Crystal  Space group  Case  Theory  Remark  Result  experiment
MgGa<sub>3</sub>O  Pm-3m  -  TM  -  N(E) within ~0.2 eV of E<sub>F</sub> 0.448 states/eV per atom  -
RhIn<sub>2</sub>  I4/mcm  -  HSE06  doubtful  N(E) within ~0.2 eV of E<sub>F</sub> 0.408 states/eV per atom  -
Sc<sub>2</sub>PdAu  P4/mmm  -  WC  -  N(E) within ~0.2 eV of E<sub>F</sub> 0.808 states/eV per atom; mean Fermi velocity ⟨v<sub>F</sub>⟩ 4.863 10⁵ m/s  -
ZnRh<sub>3</sub>  I4/mmm  -  optB88-vdW  -  N(E) within ~0.2 eV of E<sub>F</sub> 0.764 states/eV per atom; mean Fermi velocity ⟨v<sub>F</sub>⟩ 3.240 10⁵ m/s  -
Mg<sub>2</sub>InN  P6<sub>3</sub>/mmc  -  r2SCAN  -  N(E) within ~0.2 eV of E<sub>F</sub> 0.249 states/eV per atom  -
BaVNiAs2  I-4m2  on the lattice of BaVNiP2  r2SCAN  -  N(E) within ~0.2 eV of E<sub>F</sub> 0.394 states/eV per atom; spin polarisation in the vicinity of the Fermi level 42.44 %; highest spin magnetic moment among all atomic sites 1.418 Bohr magnetons  -
Ga<sub>3</sub>AlP<sub>2</sub>Sb<sub>2</sub>  P3m1  -  MS-PBEl  -  N(E) within ~0.2 eV of E<sub>F</sub> 0.029 states/eV per atom  -
Cu3Au-type Mn<sub>3</sub>Ge  -  +2% (001) biaxial strain, out-of-plane dimension fixed  HSEsol  -  N(E) within ~0.2 eV of E<sub>F</sub> 0.583 states/eV per atom; spin polarisation in the vicinity of the Fermi level -54.77 %; highest spin magnetic moment among all atomic sites 4.317 Bohr magnetons  unstrained Mn3Ge (Pm-3m): ordered moment = 0.87 μB (powder, for Mn, saturation magnetisation per Mn)
Nb2N  R-3m  -  WC  -  N(E) within ~0.2 eV of E<sub>F</sub> 0.734 states/eV per atom; mean Fermi velocity ⟨v<sub>F</sub>⟩ 4.011 10⁵ m/s  -
Ba<sub>2</sub>TiNbO<sub>6</sub>  Fm-3m  -  MN12-L  -  N(E) within ~0.2 eV of E<sub>F</sub> 0.223 states/eV per atom  -
PdSbAs  Pmn2<sub>1</sub>  +1.6% (001) biaxial strain, out-of-plane dimension fixed  PBEsol  -  N(E) within ~0.2 eV of E<sub>F</sub> 0.417 states/eV per atom; total energy per atom referenced to zero strain 7.802 meV per atom; mean in-plane normal stress in the tension-positive convention 3.615 GPa  -
ZrTaNb<sub>2</sub>Ge<sub>2</sub>  P4mm  -  LAK  -  N(E) within ~0.2 eV of E<sub>F</sub> 0.351 states/eV per atom  -